Relaxed structures from a DFT study of Fe on Cd's site in CdTe (F-43m)

They can include metastable forms and reference structures, such as a clean host or a free molecule. Learned potentials proposed many of the starting structures, and made any amorphous part.

A periodic cell (Cd26FeTe27, charge -1, net moment 3 μB), relaxed in HSE06:
54
Lattice="9.7754 0 -9.7754 0 9.7754 -9.7754 9.7754 9.7754 0" pbc="T T T"
Cd 12.983 12.992 -19.506
Cd 16.329 16.339 -19.505
Te 11.301 11.301 -18.025
Te 18.002 17.998 -18.001
Te 14.655 14.656 -17.937
Cd 12.988 9.836 -16.337
Cd 9.822 12.992 -16.342
Cd 16.281 13.056 -16.28
Cd 13.045 16.294 -16.281
Cd 19.508 16.339 -16.326
Cd 16.337 19.518 -16.333
Te 11.406 8.144 -14.675
Te 8.145 11.404 -14.674
Te 14.661 11.389 -14.664
Te 11.39 14.655 -14.67
Te 17.936 14.656 -14.656
Te 14.664 17.932 -14.661
Cd 13.032 6.533 -13.029
Cd 9.778 9.784 -13.045
Cd 16.337 9.836 -12.989
Cd 6.523 13.039 -13.028
Cd 19.508 12.993 -12.982
Cd 13.047 13.057 -13.042
Cd 9.821 16.337 -12.997
Cd 16.286 16.292 -13.038
Cd 12.993 19.517 -12.988
Te 11.406 4.875 -11.407
Te 8.147 8.143 -11.404
Te 14.674 8.144 -11.407
Te 4.878 11.403 -11.406
Te 11.408 11.406 -11.408
Te 8.145 14.67 -11.406
Te 14.67 14.656 -11.387
Te 18.02 11.305 -11.304
Te 11.325 17.997 -11.324
Cd 9.777 6.509 -9.773
Cd 6.505 9.784 -9.771
Cd 13.047 9.784 -9.775
Cd 16.344 12.992 -9.816
Cd 9.776 13.054 -9.774
Cd 12.999 16.339 -9.816
Fe 9.772 19.512 -9.779
Te 8.144 4.874 -8.143
Te 4.876 8.144 -8.143
Te 11.405 8.142 -8.144
Te 8.142 11.406 -8.142
Te 14.673 11.402 -8.144
Te 11.405 14.67 -8.144
Cd 3.255 3.263 -6.519
Cd 6.522 6.533 -6.518
Cd 9.774 9.784 -6.502
Te 4.888 4.885 -4.888
Te 8.144 8.143 -4.875
Te 11.406 11.402 -4.877

A periodic cell (Cd26FeTe27, charge +2), relaxed in HSE06:
54
Lattice="9.7754 0 -9.7754 0 9.7754 -9.7754 9.7754 9.7754 0" pbc="T T T"
Te 11.173 11.187 -18.151
Te 18.085 18.114 -18.085
Te 14.663 14.65 -17.93
Te 11.399 8.16 -14.651
Te 14.663 11.39 -14.663
Te 11.398 14.651 -14.662
Te 17.928 14.65 -14.664
Te 14.662 17.909 -14.665
Te 8.157 11.392 -14.641
Cd 6.523 6.513 -13.027
Cd 9.779 9.777 -12.994
Cd 13.035 13.029 -13.034
Te 11.397 4.898 -11.398
Te 8.14 8.134 -11.41
Te 14.651 8.158 -11.397
Te 4.91 11.394 -11.39
Te 11.405 11.406 -11.406
Te 8.163 14.661 -11.389
Te 14.661 14.651 -11.397
Te 18.142 11.196 -11.18
Te 11.249 18.114 -11.237
Cd 9.775 6.554 -9.775
Cd 6.558 9.776 -9.771
Cd 12.992 9.775 -9.777
Cd 9.775 13.008 -9.773
Fe 9.77 19.481 -9.782
Cd 6.517 3.263 -9.714
Cd 3.269 6.528 -9.721
Te 8.152 4.899 -8.154
Te 4.901 8.159 -8.15
Te 14.639 11.391 -8.16
Te 11.388 14.66 -8.161
Te 11.407 8.132 -8.141
Te 8.145 11.404 -8.142
Cd 9.772 9.773 -6.551
Cd 6.495 0.082 -6.493
Cd 3.261 3.291 -6.514
Cd 9.713 3.267 -6.513
Cd 0.05 6.53 -6.505
Cd 6.507 6.524 -6.499
Cd 13.029 6.511 -6.523
Cd 3.245 9.748 -6.531
Cd 6.517 13.03 -6.516
Te 4.888 4.883 -4.887
Te 8.155 8.155 -4.893
Te 11.393 11.391 -4.91
Cd 3.287 0.084 -3.282
Cd 0.062 3.264 -3.257
Cd 6.517 3.293 -3.256
Cd 3.275 6.524 -3.27
Cd 9.737 6.531 -3.258
Cd 6.531 9.744 -3.245
Cd 3.254 3.261 -0.057
Cd 6.513 6.53 -0.047

A periodic cell (Cd26FeTe27, charge +2, net moment 4 μB), relaxed in HSE06:
54
Lattice="9.7754 0 -9.7754 0 9.7754 -9.7754 9.7754 9.7754 0" pbc="T T T"
Te 11.293 11.285 -18.033
Te 18.001 18.013 -18.001
Te 14.662 14.651 -17.929
Cd 9.8 6.538 -16.285
Cd 13.033 9.778 -16.292
Cd 16.299 13.049 -16.295
Te 11.407 8.148 -14.652
Te 14.663 11.403 -14.662
Te 11.398 14.651 -14.664
Te 17.93 14.651 -14.66
Te 14.664 17.912 -14.663
Te 8.15 11.393 -14.642
Cd 6.518 6.52 -13.032
Cd 9.776 9.78 -13.009
Cd 13.031 13.05 -13.026
Te 11.404 4.875 -11.404
Te 8.147 8.123 -11.403
Te 14.651 8.147 -11.407
Te 4.908 11.393 -11.4
Te 11.4 11.401 -11.401
Te 8.151 14.664 -11.4
Te 14.665 14.653 -11.394
Te 18.027 11.289 -11.297
Te 11.327 18.014 -11.323
Cd 9.775 6.519 -9.775
Cd 16.289 6.539 -9.795
Cd 6.543 9.78 -9.774
Cd 13.008 9.779 -9.775
Cd 9.775 13.046 -9.774
Fe 9.773 19.523 -9.777
Cd 6.513 3.255 -9.743
Cd 3.264 6.538 -9.748
Te 14.64 11.391 -8.151
Te 8.146 4.875 -8.146
Te 4.899 8.149 -8.142
Te 11.401 8.122 -8.148
Te 8.149 11.4 -8.149
Te 11.399 14.662 -8.15
Cd 6.502 0.057 -6.5
Cd 3.257 3.284 -6.518
Cd 9.749 3.257 -6.51
Cd 6.512 6.519 -6.511
Cd 13.035 6.522 -6.516
Cd 9.775 9.778 -6.538
Te 4.887 4.877 -4.888
Te 8.143 8.145 -4.897
Te 11.399 11.391 -4.909
Cd 3.277 0.057 -3.274
Cd 0.031 3.255 -3.262
Cd 6.521 3.285 -3.254
Cd 3.264 6.52 -3.262
Cd 9.758 6.539 -3.26
Cd 6.519 9.776 -3.256
Cd 3.263 3.256 -0.026

A periodic cell (Cd26FeTe27, charge +1, net moment 5 μB), relaxed in DD-RSH-CAM:
54
Lattice="9.7754 0 -9.7754 0 9.7754 -9.7754 9.7754 9.7754 0" pbc="T T T"
Te 11.309 11.308 -18.018
Te 17.994 17.99 -17.996
Te 14.659 14.66 -17.927
Cd 16.298 13.047 -16.296
Te 11.408 8.15 -14.654
Te 14.662 11.41 -14.663
Te 11.401 14.661 -14.665
Te 17.926 14.662 -14.661
Te 14.663 17.927 -14.663
Te 8.159 11.394 -14.647
Cd 6.521 6.531 -13.029
Cd 9.784 9.775 -13.009
Cd 13.032 13.047 -13.025
Te 11.401 4.892 -11.403
Te 8.147 8.138 -11.402
Te 14.656 8.148 -11.408
Te 4.902 11.394 -11.393
Te 11.41 11.405 -11.405
Te 8.151 14.651 -11.4
Te 14.667 14.662 -11.396
Te 18.011 11.312 -11.313
Te 11.332 17.99 -11.329
Cd 9.777 6.531 -9.773
Cd 6.537 9.775 -9.767
Cd 13.017 9.774 -9.78
Cd 9.775 13.022 -9.774
Fe 9.772 19.524 -9.778
Cd 6.513 3.269 -9.738
Cd 3.269 6.519 -9.737
Te 14.649 11.393 -8.156
Te 11.397 14.65 -8.152
Te 8.15 4.892 -8.146
Te 11.403 8.138 -8.148
Te 4.895 8.15 -8.141
Te 8.142 11.405 -8.143
Cd 6.512 0.05 -6.507
Cd 3.259 3.266 -6.515
Cd 9.747 3.268 -6.509
Cd 0.035 6.52 -6.506
Cd 6.509 6.516 -6.507
Cd 13.033 6.531 -6.518
Cd 3.262 9.769 -6.511
Cd 9.768 9.773 -6.536
Te 4.886 4.873 -4.888
Te 8.142 8.148 -4.894
Te 11.391 11.393 -4.903
Cd 3.266 0.051 -3.265
Cd 0.032 3.269 -3.264
Cd 6.517 3.267 -3.259
Cd 3.268 6.516 -3.265
Cd 9.745 6.519 -3.265
Cd 6.513 9.768 -3.262
Cd 3.264 3.268 -0.032
Cd 6.51 6.518 -0.032

A periodic cell (Cd26FeTe27, net moment 4 μB), relaxed in DD-RSH-CAM with forces of up to 0.11 eV/Å left:
54
Lattice="9.7754 0 -9.7754 0 9.7754 -9.7754 9.7754 9.7754 0" pbc="T T T"
Te 11.356 11.343 -17.981
Te 17.936 17.952 -17.953
Te 14.655 14.661 -17.926
Cd 9.778 6.535 -16.297
Cd 13.023 9.803 -16.303
Cd 16.29 13.054 -16.289
Te 11.41 8.147 -14.664
Te 8.156 11.4 -14.66
Te 14.662 11.407 -14.663
Te 11.401 14.662 -14.668
Te 17.925 14.663 -14.658
Te 14.664 17.933 -14.662
Cd 9.771 3.254 -13.017
Cd 6.513 6.532 -13.035
Cd 9.782 9.777 -13.027
Cd 16.303 9.8 -13.023
Cd 6.52 13.035 -13.032
Cd 13.039 13.053 -13.033
Te 11.407 4.888 -11.408
Te 8.148 8.141 -11.401
Te 14.664 8.145 -11.411
Te 17.963 11.349 -11.351
Te 4.891 11.4 -11.396
Te 11.41 11.404 -11.408
Te 8.147 14.655 -11.405
Te 14.669 14.662 -11.398
Te 11.392 17.952 -11.371
Cd 6.531 3.253 -9.777
Cd 13.018 3.251 -9.767
Cd 3.259 6.529 -9.767
Cd 9.776 6.518 -9.773
Cd 16.294 6.528 -9.776
Cd 6.521 9.777 -9.768
Cd 13.031 9.775 -9.781
Cd 9.776 13.033 -9.774
Fe 9.77 19.508 -9.78
Te 14.658 11.397 -8.154
Te 8.143 4.887 -8.141
Te 4.887 8.147 -8.138
Te 11.402 8.14 -8.148
Te 8.141 11.405 -8.141
Te 11.403 14.653 -8.145
Cd 6.527 0.018 -6.523
Cd 9.785 3.252 -6.532
Cd 6.513 6.521 -6.508
Cd 13.041 6.533 -6.511
Cd 9.77 9.776 -6.52
Cd 13.032 13.032 -6.516
Te 4.887 4.873 -4.888
Te 8.141 8.145 -4.884
Te 11.394 11.398 -4.89
Cd 3.265 6.521 -3.263
Cd 3.253 0.019 -3.248
Cd 9.779 6.534 -3.249

A periodic cell (Cd26FeTe27, charge -1, net moment 3 μB), relaxed in DD-RSH-CAM:
54
Lattice="9.7754 0 -9.7754 0 9.7754 -9.7754 9.7754 9.7754 0" pbc="T T T"
Cd 12.987 12.996 -19.507
Cd 16.324 16.333 -19.507
Te 11.316 11.317 -18.011
Te 17.984 17.982 -17.983
Te 14.655 14.656 -17.936
Cd 12.992 9.835 -16.333
Cd 9.821 12.996 -16.338
Cd 16.282 13.056 -16.281
Cd 13.045 16.294 -16.281
Cd 19.509 16.333 -16.321
Cd 16.332 19.52 -16.327
Te 11.408 8.144 -14.674
Te 8.145 11.406 -14.673
Te 14.661 11.39 -14.664
Te 11.392 14.656 -14.67
Te 17.934 14.656 -14.656
Te 14.664 17.931 -14.661
Cd 13.032 6.532 -13.03
Cd 9.778 9.784 -13.046
Cd 16.333 9.835 -12.993
Cd 6.522 13.039 -13.029
Cd 19.51 12.997 -12.986
Cd 13.046 13.056 -13.041
Cd 9.82 16.332 -13.002
Cd 16.287 16.292 -13.038
Cd 12.998 19.519 -12.993
Te 11.407 4.876 -11.408
Te 8.147 8.143 -11.403
Te 14.673 8.144 -11.408
Te 4.879 11.405 -11.406
Te 11.408 11.406 -11.408
Te 8.144 14.67 -11.407
Te 14.67 14.656 -11.389
Te 18.005 11.321 -11.319
Te 11.343 17.981 -11.341
Cd 9.777 6.508 -9.773
Cd 6.505 9.784 -9.771
Cd 13.047 9.783 -9.775
Cd 16.34 12.996 -9.814
Cd 9.776 13.054 -9.774
Cd 13.004 16.334 -9.815
Fe 9.772 19.51 -9.779
Te 8.143 4.875 -8.142
Te 4.877 8.144 -8.142
Te 11.405 8.143 -8.145
Te 8.142 11.406 -8.142
Te 14.672 11.404 -8.143
Te 11.406 14.669 -8.143
Cd 3.256 3.263 -6.519
Cd 6.521 6.532 -6.518
Cd 9.774 9.783 -6.502
Te 4.888 4.885 -4.888
Te 8.143 8.143 -4.875
Te 11.407 11.404 -4.878

A periodic cell (Cd26FeTe27, charge -1, net moment 3 μB), relaxed in DD-RSH-CAM:
54
Lattice="9.7754 0 -9.7754 0 9.7754 -9.7754 9.7754 9.7754 0" pbc="T T T"
Te 11.34 11.353 -17.99
Te 17.963 17.949 -17.967
Te 14.655 14.655 -17.922
Cd 9.777 6.523 -16.289
Cd 13.021 9.792 -16.304
Cd 16.292 13.044 -16.29
Te 11.403 8.148 -14.66
Te 8.148 11.401 -14.658
Te 14.662 11.402 -14.664
Te 11.405 14.655 -14.671
Te 17.922 14.656 -14.655
Te 14.665 17.921 -14.661
Cd 9.778 3.253 -13.022
Cd 6.521 6.525 -13.029
Cd 13.038 6.525 -13.035
Cd 9.778 9.784 -13.028
Cd 16.304 9.791 -13.022
Cd 13.036 13.043 -13.032
Te 11.403 4.89 -11.404
Te 8.148 8.146 -11.402
Te 14.659 8.148 -11.403
Te 4.892 11.4 -11.403
Te 11.404 11.404 -11.404
Te 8.148 14.657 -11.402
Te 14.671 14.656 -11.402
Te 11.362 17.949 -11.358
Te 17.982 11.357 -11.34
Cd 6.528 3.254 -9.77
Cd 13.023 3.254 -9.776
Cd 3.262 6.522 -9.77
Cd 9.777 6.526 -9.773
Cd 16.29 6.522 -9.776
Cd 6.522 9.784 -9.772
Cd 13.03 9.784 -9.775
Cd 9.776 13.037 -9.773
Fe 9.772 19.52 -9.778
Te 8.148 4.89 -8.147
Te 4.891 8.149 -8.146
Te 11.403 8.146 -8.146
Te 8.146 11.404 -8.145
Te 14.658 11.399 -8.146
Te 11.403 14.657 -8.146
Cd 6.526 0.011 -6.522
Cd 3.26 3.268 -6.514
Cd 9.777 3.252 -6.527
Cd 6.516 6.525 -6.512
Cd 13.035 6.526 -6.516
Cd 9.775 9.784 -6.519
Te 4.887 4.886 -4.887
Te 8.147 8.148 -4.89
Te 11.404 11.4 -4.891
Cd 6.517 3.269 -3.258
Cd 9.776 6.522 -3.259
Cd 3.252 0.011 -3.249

A periodic cell (Cd26FeTe27, charge +2), relaxed in DD-RSH-CAM:
54
Lattice="9.7754 0 -9.7754 0 9.7754 -9.7754 9.7754 9.7754 0" pbc="T T T"
Te 11.324 11.312 -18.031
Te 17.956 17.984 -17.969
Te 14.662 14.642 -17.927
Cd 9.759 6.553 -16.298
Cd 13.004 9.812 -16.32
Cd 16.293 13.05 -16.282
Cd 13.035 16.292 -16.287
Te 11.407 8.141 -14.666
Te 8.148 11.396 -14.658
Te 14.662 11.381 -14.664
Te 11.385 14.635 -14.676
Te 17.94 14.637 -14.651
Te 14.662 17.907 -14.664
Cd 9.772 3.235 -12.996
Cd 13.039 6.537 -13.033
Cd 9.775 9.787 -13.029
Cd 16.321 9.811 -13.007
Cd 13.036 13.051 -13.042
Cd 9.801 16.329 -13.021
Cd 16.292 16.293 -13.038
Te 11.409 4.879 -11.408
Te 8.145 8.127 -11.407
Te 14.662 8.142 -11.403
Te 4.904 11.403 -11.409
Te 11.402 11.395 -11.404
Te 14.663 14.644 -11.399
Te 8.155 14.671 -11.4
Te 11.373 17.986 -11.352
Te 17.996 11.317 -11.299
Cd 6.532 3.252 -9.777
Cd 13.017 3.251 -9.77
Cd 3.255 6.549 -9.784
Cd 9.775 6.525 -9.775
Cd 16.3 6.548 -9.76
Cd 6.522 9.79 -9.776
Cd 13.03 9.789 -9.772
Cd 9.776 13.054 -9.772
Fe 9.77 19.485 -9.778
Te 8.14 4.879 -8.143
Te 4.89 8.142 -8.144
Te 11.404 8.126 -8.144
Te 8.149 11.394 -8.145
Te 14.646 11.402 -8.14
Te 11.398 14.67 -8.148
Cd 9.781 3.235 -6.555
Cd 6.511 0.024 -6.513
Cd 3.247 3.288 -6.518
Cd 6.516 6.538 -6.511
Cd 9.778 9.785 -6.518
Te 4.888 4.88 -4.887
Te 8.147 8.139 -4.881
Te 11.402 11.395 -4.891
Cd 3.268 0.024 -3.259
Cd 6.532 3.291 -3.253

A periodic cell (Cd26FeTe27, charge +2, net moment 4 μB), relaxed in DD-RSH-CAM:
54
Lattice="9.7754 0 -9.7754 0 9.7754 -9.7754 9.7754 9.7754 0" pbc="T T T"
Te 11.307 11.301 -18.019
Te 17.997 18.005 -17.996
Te 14.663 14.652 -17.93
Cd 9.796 6.535 -16.286
Cd 13.032 9.778 -16.293
Cd 16.3 13.05 -16.295
Te 11.404 8.15 -14.656
Te 14.663 11.401 -14.662
Te 11.397 14.652 -14.663
Te 17.931 14.652 -14.661
Te 14.664 17.913 -14.663
Te 8.152 11.392 -14.648
Cd 6.517 6.521 -13.033
Cd 13.036 6.522 -13.034
Cd 9.775 9.781 -13.011
Cd 13.031 13.051 -13.025
Te 11.402 4.874 -11.402
Te 8.146 8.123 -11.404
Te 14.656 8.148 -11.403
Te 4.903 11.392 -11.398
Te 11.401 11.401 -11.402
Te 8.153 14.667 -11.398
Te 14.664 14.653 -11.394
Te 18.015 11.304 -11.31
Te 11.331 18.006 -11.327
Cd 3.264 6.535 -9.752
Cd 9.775 6.521 -9.775
Cd 16.289 6.536 -9.792
Cd 6.54 9.781 -9.775
Cd 13.011 9.78 -9.774
Cd 9.775 13.047 -9.774
Fe 9.773 19.525 -9.777
Cd 6.514 3.256 -9.747
Te 14.646 11.389 -8.152
Te 11.397 14.666 -8.152
Te 8.148 4.873 -8.148
Te 11.403 8.122 -8.147
Te 4.894 8.15 -8.145
Te 8.149 11.4 -8.148
Cd 6.505 0.046 -6.503
Cd 3.255 3.278 -6.52
Cd 9.753 3.257 -6.512
Cd 6.516 6.522 -6.514
Cd 13.036 6.523 -6.515
Cd 9.776 9.779 -6.537
Te 4.887 4.879 -4.888
Te 8.147 8.146 -4.893
Te 11.398 11.389 -4.903
Cd 3.273 0.046 -3.27
Cd 0.027 3.256 -3.26
Cd 6.522 3.28 -3.252
Cd 9.761 6.536 -3.26
Cd 6.52 9.776 -3.255
Cd 3.262 3.257 -0.022
